Q: What does DFT (PBE) give for a (0001)-oriented film of FeCo2 (approximately 12 Å thick, {111} in cubic notation, with palladium replacing the outermost cobalt)?
A: The largest spin moment on one atom is 2.708 μB.

Task: estimate the DFT (PBE) result for Cs2PtCl3Br3 (R3m).
Answer: shear modulus (Hill average) 4.61 GPa, Young's modulus (Hill average) 11.66 GPa, elastic constant C11 14.82 GPa, elastic constant C12 5.26 GPa, elastic constant C13 4.80 GPa and elastic constant C33 15.14 GPa

Q: What does DFT (PBE) give for the neutral Zn_i defect in Zn3S2Se (Cm) (+1.2% biaxial strain in the (11-20) plane (cubic {110}), 24-atom supercell, referenced to the pure elements)?
A: The defect formation energy is 2.9 eV.

Q: What does r2SCAN meta-GGA give for CoNiGeSi (Pmn21)?
A: The volume is 12 Å³/atom.

Task: estimate the DFT-LDA result for LaCo2Ge (R-3m).
Answer: lattice constant a 4.042 Å and lattice constant c 14.29 Å

Q: What does SevenNet-0+D3(BJ) (machine-learned potential) give for Y2InCu3O6 (C2/m)?
A: The shear modulus (Hill average) is 17.97 GPa, the Young's modulus (Hill average) is 51.32 GPa, the highest zone-centre vibration of the computed cell is 684.7 cm⁻¹, the energy of mixing from YCuO2 and InCuO2 in the R-3m structure is 17.48 meV/atom, the Poisson's ratio (Hill average) is 0.428 and the longitudinal speed of sound in a polycrystal is 5.147 km/s.

Task: estimate the DFT (PBE) result for MoGeSi (Cmcm).
Answer: lowest optical phonon at the zone centre (negative if imaginary) 150.5 cm⁻¹

Q: What does SevenNet-0 (machine-learned potential) give for a neutral O vacancy (site 2 of 6) in TaNb2BiO10 (Amm2) (28-atom cell, from the pure elements)?
A: The defect formation energy is -1.1 eV.

Q: What does DFT (PBEsol) give for the Au_Mg defect in ordered Mg0.5Cd0.5Sn0.5Si0.5O3 (R3) (1/4 substitution)?
A: The substitution energy is 7.9 eV.

Task: estimate the r2SCAN meta-GGA result for GeSi3C3Sn (P3m1).
Answer: density of states within about 0.4 eV of the Fermi level 0.140 states/eV per atom

Task: estimate the DFT (PBE) result for a Ti2NO(11-20) slab (R-3m) (4.5 Å thick layer).
Answer: theoretical band gap 0.0 eV

Task: estimate the DFT-LDA result for the neutral Ni_Co defect (site 1 of 2) in Co3NiSi8 (I4/mmm) (vs. pure elements, 24 atoms/cell) (remark: doubtful: it includes the strain energy of another functional's geometry).
Answer: defect formation energy 0.2 eV

Task: estimate the DFT (PBE) result for In substituting for Sn (next to 4 Ge) in Sn2Ge7Si3 (P3m1) (16.7% In).
Answer: lattice constant a 4.093 Å, lattice constant c 20.49 Å, mean distance from the doped site to its 4 nearest neighbours 2.612 Å and change in volume per atom -0.184 %

Task: estimate the DFT (PBEsol) result for Sr2H2ClBr (P4mm).
Answer: lattice constant a 4.110 Å and lattice constant c 7.053 Å

Q: What does DFT (PBEsol) give for the neutral Va_Te defect (site 2 of 5) in a sheet of BiSb3SeTe5 (vs. pure elements, 20 atoms/cell)?
A: The defect formation energy is 1.3 eV.

Q: What does r2SCAN meta-GGA give for a SrAlGe(11-20) slab (P-6m2) (6.4 Å thick layer)?
A: The surface energy is 0.9 J/m2.

Q: What does BLYP give for a Sc2ZnAl(110) slab (Fm-3m) (9.4 Å thick layer) (remark: doubtful)?
A: The density of states within about 0.2 eV of the Fermi level is 0.916 states/eV per atom.

Task: estimate the DFT-LDA result for a EuGe2-type calcium disilicide(11-20) slab (P-3m1) (9.7 Å thick layer).
Answer: work function 4.2 eV

Q: What does DFT (PBEsol) give for a (11-20)-oriented surface of LiOsO3 (lithium osmate) (R-3c) (7.6 Å thick layer)?
A: The density of states within about 0.2 eV of the Fermi level is 0.373 states/eV per atom.

Q: What does DFT (PBEsol) give for Pb substituting for Bi in LiBi (P4/mmm) (1 in 16)?
A: The substitution energy is 0.2 eV.

Task: estimate the SevenNet-0 (machine-learned potential) result for a Pb3SSe2(010) slab (Immm) (9.1 Å thick layer).
Answer: surface energy 0.2 J/m2

Task: estimate the DFT (PBEsol) result for an epsilon-tantalum mononitride(10-10) slab (P-62m) (7.5 Å thick layer).
Answer: mean distance to the nearest neighbour 2.074 Å, distance between the film's outermost nuclei 5.583 Å and shortest distance between two atoms 2.039 Å

Task: estimate the r²SCAN+rVV10 result for a sheet of 2H-WS2 (P63/mmc) (4 layers).
Answer: electron affinity 4.1 eV
Experimentally, WS2 (R3m) has an electron affinity of 3.62 eV (film, 1 layer, inverse photoemission with UPS).

Q: What does vdW-DF-C09 give for SiC (carborundum) (C2)?
A: The theoretical band gap is 0.0 eV.
In the lab, SiC (phase not stated) shows a band gap of 3.0 eV (indirect, at low temperature).

Task: estimate the MACE-MPA-0 (machine-learned potential) result for La2ScInO6 (P2_1/c).
Answer: bulk modulus 150 GPa

Q: What does HSE06 hybrid DFT give for the (11-20) surface of In4AlP3As2 (R3m) (4.2 Å film)?
A: The ionization energy is 5.8 eV.

Q: What does r2SCAN meta-GGA give for a Cu4Al3(11-20) slab (R-3m) (6.7 Å thick layer)?
A: The work function is 4.3 eV.

Q: What does r2SCAN meta-GGA give for the (100) surface of CoPtGeSi (P21) (9.6 Å film)?
A: The density of states within about 0.2 eV of the Fermi level is 0.524 states/eV per atom.

Q: What does r2SCAN meta-GGA give for TiNb3C2N2 (P-6m2)?
A: The energy of formation is -1.1 eV/atom.

Q: What does DFT (PBEsol) give for hexagonal tantalum disilicide (remark: doubtful: it includes the strain energy of another functional's geometry)?
A: The energy of formation is -0.6 eV/atom.
In experiments on it, the formation enthalpy is -28.466 kcal/mol (298 K).

Task: estimate the r2SCAN meta-GGA result for a CaF2-type cobalt disilicide(111) slab (18.6 Å thick layer).
Answer: work function 5.2 eV
Experiment gives CoSi2 (Fm-3m) a work function of 4.55 eV (polycrystal).

Task: estimate the DFT (PBEsol) result for Ag substituting for Na in Na2Ta4O11 (R-3c) (1 in 4).
Answer: theoretical widest gap near the Fermi level 2.951 eV and theoretical gap between filled and empty levels 2.951 eV
In experiments on undoped Na2Ta4O11 (R-3c), the band gap is 4.3 eV (powder).